HSE06+D3 gives tellurium disulfide (No. 166) a volume per atom of 25.3 Å³/atom.
DFT-PBEsol predicts that KHBr2 (No. 166) (uniaxial strain ε = -2.4% along [1-100]) has a volume per atom of 35.6 Å³/atom.
DFT-r2SCAN predicts that RuAuF6 (No. 148) (remark: not the ground state) has a volume per atom of 14.5 Å³/atom.
DFT-r2SCAN predicts that Ta3W6NbNi2 (Immm) has a volume per atom of 15.7 Å³/atom.
GFN1-xTB (tight binding) predicts that ordered Ga0.75Al0.25P0.25As0.75 (No. 25) has a volume per atom of 23.1 Å³/atom.
r2SCAN+rVV10 gives RhNiMgIn (No. 47) a volume per atom of 14.8 Å³/atom.
TM gives Ta2CoAl3 (R-3m) (+1% uniaxial strain along [11-20]) a volume per atom of 14.5 Å³/atom.
PET-OMat-S (machine-learned potential) predicts that Bi3Tl3Se2STe3 (No. 8) has a volume per atom of 33.2 Å³/atom.
HISS gives YScAsTe (R3m) a volume per atom of 24.7 Å³/atom.
DFT-PBEsol gives 8H-zinc sulfide (No. 186) (biaxial ε∥ = +1.6%, (11-20) plane) a volume per atom of 19.6 Å³/atom. Experiment gives unstrained ZnS (8-layer polytype, P63mc) a volume of 19.71 Å³/atom (diffraction).
vdW-DF-C09 predicts that MgLaPt2P2 (P-3m1) has a volume per atom of 18.5 Å³/atom.
DFT (LDA) predicts that ordered Ga0.8Al0.2P0.6As0.4 (No. 44) has a volume per atom of 20.9 Å³/atom.
DFT-r2SCAN gives NbTi3C2 (No. 6) a volume per atom of 13.4 Å³/atom.
r2SCAN+rVV10 predicts that Cu2WBr6 (No. 148) has a volume per atom of 25.3 Å³/atom.
r2SCAN+D3(BJ) gives copper(I) dicyanamide (No. 63) a volume per atom of 12.8 Å³/atom.
PET-OMAD-S (machine-learned potential) gives ordered GaP0.2As0.2Sb0.6 (No. 160) (biaxial ε∥ = +0.8%, (10-10) plane) a volume per atom of 25.8 Å³/atom.
DFT-r2SCAN predicts that HfZrTi2Si4 (Pm) has a volume per atom of 16.0 Å³/atom.
DFT-PBEsol gives bismuth oxyselenide (No. 139) (uniaxial strain ε = +1% along [100]) a volume per atom of 18.3 Å³/atom. Measurements on unstrained Bi2O2Se (I4/mmm) find a volume of 18.49 Å³/atom (diffraction).
PET-OMat-S (machine-learned potential) predicts that Ti4NbCo (No. 123) has a volume per atom of 16.0 Å³/atom.
MS1 predicts that ordered Sc0.75Al0.25N (No. 65) has a volume per atom of 10.8 Å³/atom.
optB88-vdW predicts that ordered Ba0.5Sr0.5HfO3 (No. 146) (2.5 GPa) has a volume per atom of 15.3 Å³/atom.
SCAN predicts that B2 rhodium aluminide (biaxial ε∥ = -2%, (111) plane) has a volume per atom of 12.6 Å³/atom.
PET-MAD-S 1.6 (machine-learned potential) gives BaLu3 (P4/mmm) a volume per atom of 33.5 Å³/atom.
DFT-PBEsol predicts that InCu2PSe4 (No. 121) has a volume per atom of 23.3 Å³/atom.